Simulation summary

| Compound | Symmetry | lab value | Theory | Computed least direct gap [eV] | Computed band gap with spin-orbit coupling [eV] |
|---|---|---|---|---|---|
| InTe | R3m | InTe (I4/mcm): band gap = 0.22 eV (polycrystal, optical absorption); InTe (tetragonal TlSe-type, I4/mcm): band gap = 0.4 eV (77 K, scanning tunnelling spectroscopy) | r2SCAN+rVV10 | 0.75 | 0.62 |